Calculated properties

4H-SnS2 (P63mc), +2% biaxial strain in the (0001) plane, other dimensions held by LDA → theoretical minimum vertical band gap 1.275 eV; vs expt.: unstrained SnS2 (CdI2 type (C6), P-3m1): smallest direct gap 2.88 eV (direct transition, optical absorption)
TeAsCl (#186), +1.2% uniaxial strain along [1-100] by DD-RSH-CAM → theoretical minimum vertical band gap 1.782 eV
Mn2GeS4 (#121) by evGW@r²SCAN → theoretical minimum vertical band gap 3.749 eV
MgCd4Se5 (#119), on the lattice of MgCd4S5 by N12-SX → theoretical minimum vertical band gap 2.257 eV
Li7O2Cl3 (#139), at 1.5 GPa by HSE06 → theoretical minimum vertical band gap 6.844 eV
GeS2 (#122), -2.4% uniaxial strain along [110] by HSE06 → theoretical minimum vertical band gap 3.972 eV, strain energy 0.971 meV per atom, stress along the uniaxial loading direction (positive for tension) -0.514 GPa
AgGaSe2 (R-3m) by HSE06 → theoretical minimum vertical band gap 1.144 eV; vs expt.: AgGaSe2 (I-42d): band gap 1.8 eV (powder, optical band gap)
Mg2Pb2Se3Te (Cm) by r2SCAN → theoretical minimum vertical band gap 1.827 eV
InGa3Al2N6 (#8) by r2SCAN → theoretical minimum vertical band gap 2.000 eV
In2GaAl3N6 (#157) by LDA → theoretical minimum vertical band gap 1.589 eV
KLiCu2Br4 (#23), -1% uniaxial strain along [010] by HISS → theoretical minimum vertical band gap 5.140 eV
Y4O4I3Br (#8) by HSE06+D3(BJ) → theoretical minimum vertical band gap 4.418 eV
LuBrI2 (#11) by HSE06+D3(BJ) → theoretical minimum vertical band gap 3.377 eV
La4C3 (#220) by HSE06 → theoretical minimum vertical band gap 0.897 eV
Sc2AlF9 (#164), -2.4% biaxial strain in the (0001) plane, other dimensions held by r2SCAN → theoretical minimum vertical band gap 7.494 eV
WMo3Se8 (#187), +0.75% uniaxial strain along [11-20] by r²SCANh → theoretical minimum vertical band gap 1.714 eV
Ca2SnO4 (#139) by LDA → theoretical minimum vertical band gap 3.349 eV; vs expt.: Ca2SnO4 (Pbam): band gap 5.05 eV
MgNaAgSnS4 (#82) by GLLB-SC → theoretical minimum vertical band gap 3.105 eV
RbYIn2Br6 (#146), on the lattice of RbYIn2Cl6 by HISS → theoretical minimum vertical band gap 3.674 eV
CdIn2S4 (I-4) by PBEsol (remark: doubtful) → theoretical minimum vertical band gap 1.458 eV; vs expt.: CdIn2S4 (phase not stated): smallest direct gap 2.65 eV (77 K, photovoltaic effect)
RbK3Zn2As2H2 (#6), -1.2% uniaxial strain along [001] by M06-SX → theoretical minimum vertical band gap 2.502 eV
Ag2ZnGeTe2Se2 (#1) by B3LYP → theoretical minimum vertical band gap 1.284 eV
ZrSnPtS6 (Cm) by rVV10 → theoretical minimum vertical band gap 1.230 eV
SrCaTe2 (#160) by DD-RSH-CAM → theoretical minimum vertical band gap 3.401 eV
Zn2GaPN4 (#82) by PBEsol → theoretical minimum vertical band gap 2.917 eV
Rb2Cd2F4BrCl (#107) by r²SCAN+D4 → theoretical minimum vertical band gap 3.669 eV
Ba4N2HI (R-3m) by LDA → theoretical minimum vertical band gap 1.134 eV
B2CSe (I-42d) by HSE06 → theoretical minimum vertical band gap 1.589 eV, directionally averaged hole effective mass (harmonic mean) 0.333 m0
In2C3N6 (#12), -3% uniaxial strain along [100] by HLE17 → theoretical minimum vertical band gap 2.141 eV
Cu2CdSiS4 (Pmn21) by HLE16 → theoretical minimum vertical band gap 2.348 eV; vs expt.: band gap 2.52 eV (powder, UV/Vis/NIR diffuse reflectance)
Cu2HgBrCl2I (#1), +1.6% biaxial strain in the (001) plane by r2SCAN → theoretical minimum vertical band gap 0.409 eV
CdAs2O6 (#162), on the lattice of MgAs2O6 by r²SCAN-L → theoretical minimum vertical band gap 3.427 eV